DFT-PBE gives a neutral vacant selenium site (site 3 of 3) in ordered CuS₀.₅Se₀.₅ in P3m1 (36-atom cell) a N(E) within ~0.4 eV of E_F of 0.351 states/eV per atom.
LAK predicts that the (112̄0) facet of GaAlPSb in P3m1 (8.2 Å film) has a VBM depth below vacuum of 5.23 eV.
DFT (LDA) predicts that a sheet of GeSb2Se2Te2 in R3m (2 layers) (remark: doubtful) has a workfunction of 4.75 eV.
DFT (LDA) gives the (100) facet of ordered NiGe₀.₅Si₀.₅ in Pmn2₁ (3.4 Å film) a N(E) within ~0.2 eV of E_F of 0.697 states/eV per atom.
DFT (r2SCAN) predicts that a neutral niobium interstitial in NbSi₂C₃ in P3m1 (24-atom cell) has a N(E) within ~0.4 eV of E_F of 0.236 states/eV per atom.
DFT (r2SCAN) gives TlSe-type TlS an a-axis length of 7.876 angstrom, a c lattice constant of 6.900 angstrom, a crystallographic density D_x of 7.338 g cm⁻³, an average distance from each atom to its closest neighbor of 2.778 angstrom and an average distance from Tl to its 4 nearest neighbors of 2.982 angstrom. In the lab, it shows a = 7.79, c = 6.79 Å (powder X-ray diffraction at room temperature) and a density of 7.62 g/cm³ (tetragonal).
r2SCAN+rVV10 gives Zr₂N in P4₂/mnm a calculated band gap of 0.00 eV.
DFT-PBE gives HfZrNb3CN4 in Imm2 a N(E) within ~0.4 eV of E_F of 0.401 states/eV per atom.
DFT-PBEsol predicts that the (010) surface of In3PAsSb in Cm (6.5 Å film) has a VBM depth below vacuum of 4.90 eV.
rVV10 predicts that Ge₈S₂Se₃Te₃ in Pm has an a-axis length of 8.984 angstrom, a b-axis lattice constant of 4.040 angstrom, a c lattice constant of 11.66 angstrom and a lattice angle β of the conventional cell of 90.54 °.
DFT-PBEsol gives a sheet of Bi₆Te₆Se₂S (remark: doubtful: the cell and its end members may not have kept one structure) an E_mix (reference: Bi₂Te₂Se and Bi₂Te₂S sheets of the same type) of 2.300 meV atom⁻¹.
LAK predicts that B substituting for Si (site 2 of 4) in CSi7 in P-4m2 (1 in 28) has a N(E) within ~0.4 eV of E_F of 0.101 states/eV per atom.